Computed values

HSE06 hybrid DFT run on Al2SiTe [I-42d] finished: V/N = 26.4 A^3/atom
r2SCAN+rVV10 run on tetragonal strontium zinc bismuth hydride (SrZnBiH) [P4/nmm] finished: V/N = 21.9 A^3/atom
r2SCAN+rVV10 run on monoclinic InNaGeSe4 [P21/c] finished: V/N = 29.4 A^3/atom
DFT (PBEsol) run on orthorhombic Ca-Ag-In compound CaAgIn4 [Cmcm] finished: V/N = 24.1 A^3/atom
HSE06 hybrid DFT run on hexagonal sodium niobium sulfide (NaNbS2) [P63/mmc] finished: V/N = 17.6 A^3/atom [experiment: volume = 17.81 Å³/atom (diffraction)]
rev-vdW-DF2 run on rhombohedral Y5CSe4 [R-3m] finished: V/N = 22.1 A^3/atom
r2SCAN+D4 run on NeP2 [P-3m1] finished: V/N = 22.9 A^3/atom
r2SCAN+rVV10 run on trigonal ZnMgTeS [P3m1] finished: V/N = 25.5 A^3/atom
r2SCAN+rVV10 run on monoclinic cesium bismuth mercury iodide (Cs2BiHgI6) [P21/c] finished: V/N = 45.2 A^3/atom
r2SCAN+rVV10 run on monoclinic GaZn2AgSe2S2 [Cm] finished: V/N = 21.9 A^3/atom
r2SCAN meta-GGA run on cubic zinc beryllium telluride (ZnBe3Te4) [P-43m] finished: V/N = 24.1 A^3/atom
r2SCAN meta-GGA run on orthorhombic hafnium zinc nitride (Hf3ZnN) [Cmcm] finished: V/N = 16.3 A^3/atom
HSE06 hybrid DFT run on Al5C3N [P63/mmc] finished: V/N = 11.1 A^3/atom [experiment: Al5C3N (P63mc): volume = 11.22 Å³/atom (diffraction)]
r2SCAN meta-GGA run on CoBe3 [I4/mmm] finished: V/N = 8.3 A^3/atom
HSE06 hybrid DFT run on rhombohedral SrTiB2O6 [R-3] finished: V/N = 11.3 A^3/atom
r2SCAN+rVV10 run on CdC6O2N10H8 [P21/c] finished: V/N = 11.5 A^3/atom